Calculated properties

We ran r2SCAN on Mn2O(CN2) (P-6m2) and found that its largest site-resolved magnetic moment is 4.09 μ_B, its magnetic polarization J is 0.00 T and its energy of the lowest non-ferromagnetic order relative to the ferromagnetic state is -171.4 meV per magnetic atom.
We ran PBE on CeOs3IrB4 (No. 3) and found that its largest site-resolved magnetic moment is 0.32 μ_B, its magnetic polarization J is 0.02 T, its absolute spin polarisation at the Fermi level is 40 % and its energy of the lowest non-ferromagnetic order relative to the ferromagnetic state is 0.0 meV per magnetic atom.
When MnTe2 (No. 227) is calculated with r2SCAN, the largest site-resolved magnetic moment is 3.65 μ_B, the magnetic polarization J is 0.42 T, the absolute spin polarisation at the Fermi level is 65 % and the energy of the lowest non-ferromagnetic order relative to the ferromagnetic state is 45 meV per magnetic atom. Experimentally, MnTe2 (cubic, Pa-3) has an ordered moment of 5 μB (for Mn, 4.2 K).
When CePd2As2 (No. 139) is calculated with r2SCAN, the largest site-resolved magnetic moment is 1.02 μ_B, the magnetic polarization J is 0.00 T, the absolute spin polarisation at the Fermi level is 0.0 % and the energy of the lowest non-ferromagnetic order relative to the ferromagnetic state is 0.0 meV per magnetic atom. When it is measured, the saturation moment per atom is 0.4 μB (tetragonal ThCr2Si2-type, single crystal, in a saturating field, 2 K, isothermal magnetisation).
We ran r2SCAN+D4 on NO (P21/m) and found that its largest site-resolved magnetic moment is 0.18 μ_B, its magnetic polarization J is 0.00 T and its energy of the lowest non-ferromagnetic order relative to the ferromagnetic state is -7 meV per magnetic atom.
When Sc2MnGa6 (No. 225) is calculated with PBE, the largest site-resolved magnetic moment is 2.20 μ_B, the magnetic polarization J is 0.16 T, the absolute spin polarisation at the Fermi level is 2 % and the energy of the lowest non-ferromagnetic order relative to the ferromagnetic state is 95 meV per magnetic atom.
We ran r2SCAN+rVV10 on spinel CdCr2S4 (No. 227) and found that its largest site-resolved magnetic moment is 2.79 μ_B and its magnetic polarization J is 0.52 T. Experimentally, CdCr2S4 (Fd-3m) has an ordered moment of 3 μB (normal cubic spinel, single crystal, for Cr, 2 K, SQUID magnetometry) and a saturation moment per atom of 0.793 μB (spinel, single crystal, 4.2 K, vapor transport grown).
When Ca2EuSbO6 (No. 146) is calculated with r2SCAN (remark: the magnetic order is undecided), the largest site-resolved magnetic moment is 5.91 μ_B, the magnetic polarization J is 0.51 T and the energy of the lowest non-ferromagnetic order relative to the ferromagnetic state is 1 meV per magnetic atom.